When YAlO3 (Pnma) is calculated with r²SCAN0, the calculated band gap Eg is 8.60 eV. When clinopyroxene CaFeSi2O6 is calculated with HSE06, the calculated band gap Eg is 3.53 eV. We ran B3LYP on RbCuZrSe3 (Cmcm) and found that its calculated band gap Eg is 1.52 eV. When RbCuZrSe3 (Cmcm) is measured, the band gap is 0.95 eV (diffuse reflectance). When trippkeite CuAs2O4 is calculated with BLYP (remark: it relaxed far from the starting structure), the calculated band gap Eg is 0.88 eV. We ran r²SCANh on rhombohedral Bi2Te3 (R-3m) and found that its calculated band gap Eg is 1.28 eV. Experimentally, it has a band gap of 0.15 eV (300 K). We ran PBEsol on Ba2SmInSe5 (Cmc21) (remark: 4f levels left out) and found that its calculated band gap Eg is 1.01 eV. We ran HSE06 on alamosite (PbSiO3) and found that its calculated band gap Eg is 4.30 eV. We ran RPBE on CdCl2-type NiCl2 (R-3m) (remark: it relaxed far from the starting structure) and found that its calculated band gap Eg is 1.33 eV. When it is measured, the band gap is 4.7 eV (single crystal, 100 K, photoconductivity). We ran G0W0@r²SCAN on ScSI (Pmmn) (on the r2SCAN+rVV10 structure) and found that its calculated band gap Eg is 3.37 eV. We ran r²SCAN with spin-orbit coupling on CsTa3O6(SeO3)2 (P-3m1) (on the r2SCAN structure) and found that its calculated band gap Eg is 3.08 eV. When SrTa2O6 (Pnma) is calculated with r²SCAN0, the calculated band gap Eg is 5.99 eV. Experimentally, it has a band gap of 4.4 eV (powder, diffuse-reflection absorption spectroscopy). We ran r²SCAN+D4 on Na2B8O13 (P21/c) and found that its calculated band gap Eg is 6.24 eV. We ran B3LYP on Ba3Er2P4S16 (Pbcn) (remark: 4f levels left out) and found that its calculated band gap Eg is 3.86 eV. We ran G0W0@r²SCAN on antifluorite K2Se (on the r2SCAN+rVV10 structure) and found that its calculated band gap Eg is 4.10 eV. When Cr2O3 (R-3c) (on the r2SCAN+U structure) is calculated with G0W0@r²SCAN, the calculated band gap Eg is 3.45 eV. Experiment gives it a band gap of 3.4 eV. We ran HSE06+D3 on alpha-Li3N and found that its calculated band gap Eg is 2.08 eV. When it is measured, the band gap is 2.18 eV (hexagonal alpha-Li3N, single crystal, optical measurement).